DFT results

DFT (PBEsol) gives AlInGa2P3Sb (Pm, no. 6) a volume of 23 Å³ per atom. PET-OMAD-S (machine-learned potential) gives Ta5NbSi4 (P4/m, no. 83) a volume of 15 Å³ per atom. r2SCAN meta-GGA gives Ti3ZnN (P63/mmc, no. 194) a volume of 14 Å³ per atom. r2SCAN+rVV10 predicts that Rb2AgCl7 (C2/m) has a volume of 29 Å³ per atom. DFT (PBEsol) gives Zr4CoIrPt2Cu4Al4 (I-42m, no. 121) a volume of 15 Å³ per atom. r2SCAN+D3(BJ) predicts that Li4H16AsP3C4O12 (P1, no. 1) has a volume of 10 Å³ per atom. HSE06 hybrid DFT predicts that LaCrF6 (Fm-3m, no. 225) has a volume of 19 Å³ per atom. MACE-MPA-0 (machine-learned potential) predicts that Ni4RhAl5 (P4/mmm, no. 123) has a volume of 12 Å³ per atom. DFT (PBEsol) gives PdNi2Ge2Si (P4mm) a volume of 14 Å³ per atom. PET-MAD-S 1.6 (machine-learned potential) gives full-Heusler TiFe2Sn a volume of 13 Å³ per atom. When it is measured, the volume is 14.01 Å³/atom (diffraction). DFT (PBEsol) predicts that Cs4Sn3PbBr12 (I4/m) has a volume of 38 Å³ per atom. HSE06 hybrid DFT gives K2AgAuC4 (Pmmm, no. 47) a volume of 26 Å³ per atom. DFT (PBEsol) gives CaPd4Ga6 (P-6m2, no. 187) a volume of 17 Å³ per atom. MEAM (force field) gives CoAl6 (P-1, no. 2) a volume of 15 Å³ per atom. SevenNet-l3i5 (machine-learned potential) predicts that CaMgTl2Al (F222) (remark: doubtful: it relaxed to a cell whose proportions differ from the given one's by over 8%) has a volume of 26 Å³ per atom. PET-OMAD-S (machine-learned potential) gives In2GaAl2As5 (Imm2) a volume of 25 Å³ per atom. SevenNet-0 (machine-learned potential) predicts that Mg3Ir2RhIn3 (P-62m) has a volume of 18 Å³ per atom. DFT (PBEsol) predicts that Co2Ge (P4/nmm) has a volume of 12 Å³ per atom. DFT (PBEsol) predicts that SrCaSe4 (P4/nbm, no. 125) has a volume of 25 Å³ per atom. r2SCAN meta-GGA predicts that HfTi3Zr4O4 (P3m1, no. 156) has a volume of 15 Å³ per atom. r2SCAN+rVV10 gives ZrNiSi (P4/nmm, no. 129) a volume of 15 Å³ per atom. PET-OMat-S (machine-learned potential) gives SrNiCuSi (P-6m2, no. 187) a volume of 19 Å³ per atom. DFT (PBEsol) gives Li2CdGeSe3Te (Cm, no. 8) a volume of 25 Å³ per atom. TM gives LiAg3ZrSe4 (P-43m, no. 215) a volume of 25 Å³ per atom.